Simulation summary

Calculations on hexagonal TlGaSeTe in P-6m2 ((0001) plane strained biaxially by -3%) with r²SCAN+D3(BJ) (remark: doubtful) yield an E_strained − E_unstrained of 13.20 meV atom⁻¹.
Calculations on orthorhombic Ta2MoAs6 in C222 with PET-OMAD-S (machine-learned potential) (remark: doubtful: it relaxed to a cell whose proportions differ from the given one's by over 8%) yield a min. optical phonon freq. at Γ (imag. as negative) of 43.84 1/cm.
Calculations on monoclinic Mg2Cd3ZnO6 in P2/m with vdW-DF-cx (remark: doubtful: it includes the strain energy of another functional's geometry) yield an E_f of -1.76 eV atom⁻¹.
Calculations on rhombohedral HgSiCl6 in R-3 with r2SCAN meta-GGA yield an average volume per atom of 22.7 Å³/atom.
Calculations on stannite-type CCdTS with HSE06 hybrid DFT yield a theoretical minimum vertical band gap of 1.237 eV. In experiments on it, the band gap is 1.41 eV.
With HSE06 hybrid DFT, we obtain for monoclinic Sc3Ti3P2As3Sb in Cm a near-Fermi-level density of states (DOS, window half-width ≈ 0.4 eV) of 0.333 states/eV per atom.
Calculations on Co2ZrSi2 in I4/mmm (-2% uniaxial strain along [100]) with r2SCAN meta-GGA yield an average volume per atom of 13.2 Å³/atom.
Calculations on tetragonal Mg7NiO8 in P4/mmm with DFT (PBEsol) yield an average volume per atom of 9.2 Å³/atom.
Calculations on tetragonal ordered W1.5Mo1.5Ni in P4mm (+1.5% shear, axes [001] and [110]) with MS-PBEl yield a theoretical energy gap of 0.00 eV.
Calculations on hexagonal ZnPd3 in P63/mmc with r²SCAN+rVV10 yield an average volume per atom of 14.4 Å³/atom.
With HISS, we obtain for tetragonal Pd5Ag2Te in I4mm ([001] axis strained uniaxially by +2.4%) a near-Fermi-level density of states (DOS, window half-width ≈ 0.2 eV) of 0.227 states/eV per atom, an E_strained − E_unstrained of 2.133 meV atom⁻¹ and an axial stress under uniaxial loading (tensile positive) of 1.376 GPa.
Calculations on rokühnite (H4FeO2Cl2) ([001] axis strained uniaxially by -1.5%) with B3LYP yield a net spin moment of 0.44 μB per atom. Experiment gives unstrained H4FeO2Cl2 (C2/m) a saturation moment per atom of 0.4722 μB (in a saturating field, 4 K, static-field magnetization).
Calculations on orthorhombic Co6PtNi in Pmm2 with DFT (PBEsol) yield an E_f of -0.01 eV atom⁻¹.
With DFT (PBEsol), we obtain for orthorhombic YMnC2 in Cmcm (90° spin-spiral state) a net spin moment of 0.00 μB per atom.
With rev-vdW-DF2, we obtain for Se2S in P1 (-2.4% biaxial strain in the (001) plane) a theoretical minimum vertical band gap of 0.923 eV.
Calculations on trigonal CsKSeF6 in P312 with r2SCAN meta-GGA yield an energy at which optical absorption first reaches 10 per micrometre of 4.929 eV, a reflectivity at 589 nm of 4.924 %, a 589 nm refractive index of 1.570, an imaginary refractive index (589 nm) of 0.000, a 193 nm refractive index of 1.399 and an imaginary refractive index (193 nm) of 0.000.
With MACE-MPA-0 (machine-learned potential), we obtain for Y5Ge2O12 in C2/m a min. optical phonon freq. at Γ (imag. as negative) of 104.8 1/cm.
Calculations on tetragonal bismuth oxyselenide in I4/mmm with r²SCAN0 yield a theoretical minimum vertical band gap of 3.163 eV.
Calculations on trigonal ThCu2Sb2 in P-3m1 with TM yield a near-Fermi-level density of states (DOS, window half-width ≈ 0.2 eV) of 0.184 states/eV per atom.
With DFT (PBEsol), we obtain for tetragonal Co3Pd5 in P4/mmm ((001) plane strained biaxially by -3%) an a-axis length of 2.586 Å, a lattice constant c of 15.34 Å, a theoretical density of 11.48 g/cm³, a mean nearest-neighbour (NN) spacing of 2.584 Å, a shortest Pd–neighbor distance in the first coordination shell of 2.582 Å and a distance from Pd to its farthest first-shell neighbor of 2.807 Å.
With PET-OMAD-S+D3(BJ) (machine-learned potential), we obtain for tetragonal Ag2LiSbS4 in I-42m an E_f of -0.39 eV atom⁻¹.
With HSEsol, we obtain for hexagonal In4SiC4 in P63mc a theoretical minimum vertical band gap of 0.474 eV.
With r2SCAN meta-GGA, we obtain for tetragonal Ta7Cr in I4/mmm (keeping the V7Cr lattice) a near-Fermi-level density of states (DOS, window half-width ≈ 0.2 eV) of 0.832 states/eV per atom, a G_VRH of 119.2 GPa, an E_VRH of 332.3 GPa, a stiffness matrix element C11 of 675.3 GPa, a stiffness matrix element C12 of 463.1 GPa and a stiffness matrix element C13 of 436.4 GPa.
With DFT (PBEsol), we obtain for tetragonal MoPd2 in I4/mmm a theoretical density of 11.68 g/cm³, a mean nearest-neighbour (NN) spacing of 2.724 Å, an a-axis length of 2.727 Å, a lattice constant c of 11.80 Å and a Mo-site bond length averaged over the 12 nearest neighbours of 2.725 Å.